First-principles data

* magnesium bromide in #164: DFT-HSE06 calculated band gap Eg 5.6 eV [expt.: band gap 8.2 eV]
* In2 O6 Zn3 in #11: r²SCAN shifted to the HSE06 gap calculated offset of the absorption onset above the band gap 0.03 eV, direct absorption edge (α = 10 μm⁻¹) 3.59 eV, coefficient of direct absorption for 589 nm light 0.00 per μm, ideal solar cell efficiency for a 0.5 μm thick absorber with direct absorption only 13.0 %
* Br1 Cl2 Ir1 in #12: DFT-HSE06 calculated band gap Eg 3.0 eV
* Ag2 Ge1 Sr1 Te4 in #23: r²SCAN+rVV10 silver electric field gradient (Vzz) -10.7 ×10²¹ V/m², asymmetry parameter η of the Ag EFG tensor 0.53, strontium electric field gradient (Vzz) -1.56 ×10²¹ V/m², asymmetry parameter η of the Sr EFG tensor 0.21, absolute value of eQV_zz/h at the strontium nucleus 11.5 MHz, highest-frequency Sr NQR line 1.91 MHz
* Ba2 O4 Pt1 in #142: DFT-r2SCAN E above hull 42 meV per atom, cohesive energy (E_coh) 5.05 eV per atom, calculated density 8.06 g/cm^3, ΔEf with SOC -2.052 eV per atom
* Ir1 Pd1 S4 V1 in #74: DFT-r2SCAN g(EF) 0.53 per eV per atom
* AgIn5Se8 in C2: DFT-r2SCAN band gap Eg neglecting spin-orbit coupling (r2SCAN) 0.60 eV [expt.: AgIn5Se8 (P-42m): band gap 1.1 eV (polycrystal, UV-vis absorption edge)]
* C23H40N2O5 in P1: r²SCAN+rVV10 electron effective mass 22.00 mₑ
* Ca4 Hf1 N8 Ta3 in #166: DFT-r2SCAN reflectance trough wavelength 550 nm, R at the reflectance dip 15 %
* Ni9 Pt1 V2 in #123: DFT-r2SCAN calculated band gap Eg 0.0 eV
* Co2HfAl in Fm-3m: DFT-r2SCAN volume per atom 14 A^3/atom
* BaSr2Al in P4/mmm: DFT-r2SCAN volume per atom 45 A^3/atom
* Cr1 Mg1 Mn1 S4 in #15: DFT-r2SCAN average Bader charge of Mg 1.67 e, average Bader charge of Mn 1.37 e, average Bader charge of Cr 1.45 e, average Bader charge of S -1.12 e
* Li5 Sn2 in #166: DFT-r2SCAN reflectance trough wavelength 690 nm, R at the reflectance dip 30 %
* Cr1 Ga1 Ni1 Ru1 in #216: r²SCAN with spin–orbit coupling local orbital moment on Cr for spin quantisation along the a axis -0.011 Bohr magnetons, local orbital moment on Ni for spin quantisation along the a axis 0.027 Bohr magnetons, local orbital moment on Ru for spin quantisation along the a axis 0.023 Bohr magnetons
* CaBiSe2F in P4/nmm: r²SCAN shifted to the HSE06 gap with spin–orbit coupling index of refraction at 589 nm for light polarized perpendicular to the c-axis 2.41, index of refraction along c at a wavelength of 589 nm 3.17